HfPtAl (P-62c): calculated and measured properties

Lattice constant a: calculated: r2SCAN 7.1 Å | experiment: 7.092 Å (polycrystal, X-ray powder diffraction)
Lattice constant c: calculated: r2SCAN 7.162 Å | experiment: 7.115 Å (polycrystal, X-ray powder diffraction)